Simulation summary

[rVV10] In2GaSe3 (C2/m), Pb on the Ga site (PbGa), substituted fraction x = 1/6: substitutional energy = 0.81 eV
[r²SCAN] Pb6S2TeSe3 (Cm): mean atomic volume = 29.4 Å³/atom
[HSE] Hf6Zr2C4N (C2/m): mean atomic volume = 15.2 Å³/atom
[r²SCAN] La2FeZnC (P4/mmm), Ga on the Zn site (GaZn), 25% Ga substitution: length of lattice vector a = 5.388 angstrom, cell length c = 3.705 angstrom, relative change in mean atomic volume = 2.916 %
[MACE-MPA-0 (machine-learned potential)] IrCuZnGa (I-4m2), (100) surface plane, 9.5 Å slab: γ_surf = 1.26 J m⁻²
[HSE] Pb7SnS8 (I4/mmm), Sb substituting for Pb (site 1 of 2), 1 in 14 (remark: doubtful: it includes the strain energy of another functional's geometry): substitutional energy = 1.50 eV
[PBEsol+DMFT] B2 CoAl (Pm-3m): highest long-lived on-site d-electron moment in the paramagnetic (PM) phase = 0.143 μB, largest instantaneous d-shell magnetic moment = 1.314 μB
[mTASK] AsS2 (C2): computed band-gap energy = 2.92 eV
[vdW-DF2] ζ′-Au5Sn: average DOS within approximately ±0.4 eV of the Fermi level = 0.352 states/eV per atom
[GGA-PBEsol] Cs2K2CdP2 (R-3m), neutral K-on-Cs antisite, 49-atom cell, from the pure elements: formation enthalpy = 0.08 eV
[AM05] β-CuCNS (P6_3mc), Ga on the Cu site (GaCu), substituted fraction x = 1/8: computed width of the largest electronic gap close to EF = 1.963 eV, computed E_LUMO − E_HOMO = 1.963 eV; vs experiment: undoped CuCNS (P63mc): band gap = 3.6 eV
[GGA-PBEsol] Ti4W (P2_1/m), (010) surface plane, 4.6 Å slab: average DOS within approximately ±0.2 eV of the Fermi level = 1.837 states/eV per atom
[GGA-PBEsol] Li4Hf3TiRh4Pb4 (P-43m): Voigt–Reuss–Hill shear modulus = 56.84 GPa, modulus of elasticity (Hill average) = 148.9 GPa, highest Γ-point phonon frequency of the simulation cell = 390.9 cm-1, median energy of optical transitions = 2.821 eV, enthalpy of mixing ΔH_mix from the F-43m end members LiHfRhPb and LiTiRhPb = 1.608 meV per atom, Poisson's ratio νH in the Hill approximation = 0.310
[GGA-PBEsol] Ti5TaCo6 (Cmmm), (010) surface, 18.8 Å film: net magnetization = 0.26 μ_B/atom
[r²SCAN] Hf8Sb3As (Amm2): average bond length from Sb to its 9 closest atoms = 2.941 angstrom
[r²SCAN] ScHfIrCu (F-43m), (110) surface plane, 6.8 Å slab: average DOS within approximately ±0.2 eV of the Fermi level = 0.591 states/eV per atom